First-principles data

* C2 F5 La4 [Immm]: r²SCAN+rVV10 volume per atom 18.3 Å³/atom
* Th2CoSi3 [Imm2]: r²SCAN+rVV10 volume per atom 19.6 Å³/atom
* La2C2Te [Cmcm], (010) surface: r²SCAN+rVV10 surface energy γ 0.99 J/m2
* NaCaHoH6 [P-6]: r²SCAN (remark: 4f levels left out) theoretical minimum vertical gap between the valence and conduction bands 4.14 eV
* gamma-copper iodide [F-43m]: r²SCAN+rVV10 theoretical band gap 1.67 eV [experiment: band gap 3.1 eV (γ, direct)]
* As2 Sn2 Sr1 [R-3m]: r²SCAN+rVV10 ρ 5.73 g/cc, ΔE vs. competing phases -30 meV per atom, cohesive energy 3.65 eV atom⁻¹, N(EF) 0.02 per eV per atom
* HfSiS [P4/nmm]: HSE theoretical band gap 0.00 eV [experiment: band gap 0 eV (PbFCl-type tetragonal, metallic, no gap)]
* Ba1 Ga4 [I4/mmm], (112) surface: GGA-PBE work function 3.52 eV
* F6 Pb1 Sn1 [R-3]: HSE theoretical band gap 6.68 eV
* Cd4 F6 S1 [Fd-3m]: r²SCAN net magnetic moment μ 0.00 μB per atom
* lanthanum monosulfide (LaS) [Pm-3m], (221) surface: r²SCAN work function 2.38 eV [experiment: LaS (phase not stated): work function 4.15 eV (1700 K, thermionic emission)]
* aluminium oxychloride (AlOCl) [Pmmn]: r²SCAN+D4 formation energy -2.68 eV atom⁻¹ [experiment: formation enthalpy -794.8 kJ/mol (powder, 298 K, solution calorimetry)]
* Ni4 Sc1 Sn1 [F-43m]: r²SCAN volume per atom 13.3 Å³/atom [experiment: volume 13.67 Å³/atom (diffraction)]
* Pt3Pd/Ir(111), 60 °C, 2000 Pa: our DFT code (PBE) lowest energy of exchange with the subsurface layer 0.45 eV, Ea(O + H) 0.89 eV, barrier height for OH + H 0.31 eV, decimal logarithm of the time required for cleaning, in s 0.56
* hP6-tungsten diboride: r²SCAN formation energy -0.36 eV atom⁻¹
* (−111)-oriented slab of monoclinic-phase HfO2 with 2 extra Cl, 2 extra F and 2 extra H (model 727356): our DFT code (PBEsol) net change in energy since the start -0.12 eV
* CaLu2O4 [Pnma]: r²SCAN ρ 8.20 g/cc, ΔE vs. competing phases 32 meV per atom, cohesive energy 6.80 eV atom⁻¹ [experiment: density 8.09 g/cm³ (CaFe2O4 type, single crystal, X-ray diffraction)]
* zinc zeolitic imidazolate framework with fluorine in the 2-position and nitrogen in the 4,5-positions: PBE perturbation theory with r²SCAN-D4 force constants DC dielectric constant 1.93
* Cs3 F7 Mg2 [I4/mmm]: r²SCAN ρ 4.77 g/cc, ΔE vs. competing phases 31 meV per atom, cohesive energy 4.35 eV atom⁻¹
* Ac1 Co1 [Cmcm], no spin: GGA-PBE volume per atom 26.7 Å³/atom
* Cu1 K3 O1 [Pm-3m]: HSE theoretical minimum vertical gap between the valence and conduction bands 1.56 eV
* TlAsS2 [P21/c]: r²SCAN+rVV10 volume per atom 25.8 Å³/atom [experiment: volume 25.86 Å³/atom (diffraction)]
* Ba1 F6 Zn2 [P-31m]: r²SCAN net magnetic moment μ 0.00 μB per atom
* GaSb, doped with 10^19 cm⁻³ Cd, grown at 525 °C with anion share 0.45: HSE (33% exact exchange) defect energies in mass action (remark: in holes, at the solubility limit) log10 of the doping limit in cm⁻³ 19.69
* B1 Nb2 Si3 Zr3 [P63/mcm], (10-10) surface: r²SCAN surface energy γ 2.06 J/m2
* LiScSiO4 [Pnma]: G₀W₀@r²SCAN minimum direct G0W0 band gap (r2SCAN starting point) 8.12 eV, direct QP gap minus fundamental QP gap (G_0W_0 from r2SCAN) 0.00 eV
* 3C polytype of SiC containing 10^16.2 In dopant atoms/cm³ after 2200 °C growth in a 10^−4 bar hydrogen ambient with anion share 0.9 followed by annealing at 1250 °C: VASP (PBEsol) (remark: hydrogen from H2 or its compound with the anion, whichever gives it the lower chemical potential) log₁₀ of the hole density in cm⁻³ 15.63, acceptor ionization energy EA 0.185 eV, solid solubility as log10(atoms/cm³) 15.40, chemical-potential supersaturation 0.394 eV
* cadmium metaarsenate (CdAs2O6) [P-31m]: r²SCAN+rVV10, averaged at 300 K mean hole effective mass mh* 1.68 m_e
* Cs2ZnI4 [P21/m]: HSE theoretical minimum vertical gap between the valence and conduction bands 4.18 eV
* Cl1 Mo1 Na3 O4 [P4/nmm]: HSE theoretical minimum vertical gap between the valence and conduction bands 5.91 eV
* dilithium tetrachlorozincate (Li2ZnCl4) [I4/mmm]: r²SCAN ρ 2.79 g/cc, cohesive energy 3.13 eV atom⁻¹
* WS2 with 10% MoS2, doped with 10^18.5 cm⁻³ Ta, grown at 800 °C with anion share 1 and 10^−2 bar of hydrogen, annealed at 500 °C: our DFT code (r²SCAN) (remark: hydrogen from H2 or its compound with the anion, whichever gives it the lower chemical potential; an upper limit) log₁₀ of the charge carried by compensating defects in e per cm³ 12